First-principles data

crystal  symmetry  case  lab value  theory  remark  highest optical phonon frequency at Γ [cm^-1]
TiZrBa₂O₆  P4mm, No. 99  -1% biaxial strain in the (110) plane  -  DFT (PBEsol)  without LO-TO splitting  765
Zn₄GeSiO₈  P3m1, No. 156  -  -  rigid-ion Morse (force field)  without LO-TO splitting  896
AlGaAsSb  Pmm2, No. 25  -3% biaxial strain in the (001) plane  -  SevenNet-0+D3(BJ) (machine-learned potential)  without LO-TO splitting  323
SnNbPb₂O₆  I4mm, No. 107  -  -  SevenNet-0 (machine-learned potential)  doubtful: it relaxed to a cell whose proportions differ from the given one's by over 8%; without LO-TO splitting  750
PbFCl  F-43m  -  -  DFT-LDA  without LO-TO splitting  210
spinel CdY₂Se₄  -  -  -  MACE-MPA-0 (machine-learned potential)  without LO-TO splitting  205
PdCo  P-6m2, No. 187  +0.75% uniaxial strain along [0001]  -  MACE-MPA-0 (machine-learned potential)  without LO-TO splitting  219
MoHfN₂  P-6m2, No. 187  -  -  SevenNet-0 (machine-learned potential)  without LO-TO splitting  666
rhodium(IV) oxide (RhO₂)  -  free-standing 2D crystal  -  PET-OMat-S (machine-learned potential)  without LO-TO splitting  510
YSc2Al2N5  R-3m  -  -  MACE-MPA-0 (machine-learned potential)  without LO-TO splitting  668
beta-GaS  P63/mmc  -1.5% biaxial strain in the (0001) plane  unstrained GaS (layered hexagonal, P63/mmc): highest zone-centre phonon 359 cm⁻¹ (Raman spectroscopy)  PBEsol+D3(BJ)  without LO-TO splitting  389
AsAlNSb  R3m  -  -  PET-MAD-S 1.6 (machine-learned potential)  without LO-TO splitting  698
NiFe  P4/mmm, No. 123  on the lattice of FePd  -  DFT (PBE)  without LO-TO splitting  175
zinc silicon nitride (ZnSiN₂)  P3m1, No. 156  -0.5% uniaxial strain along [0001]  -  DFT (PBEsol)  without LO-TO splitting  1003
Ni₃Pd₂PtMn₂  Pmm2, No. 25  -  -  PET-OMat-S (machine-learned potential)  without LO-TO splitting  250
B₄N₃As  P-6m2, No. 187  -  -  GFN1-xTB (tight binding)  doubtful: it relaxed to a cell whose proportions differ from the given one's by over 8%; without LO-TO splitting  1773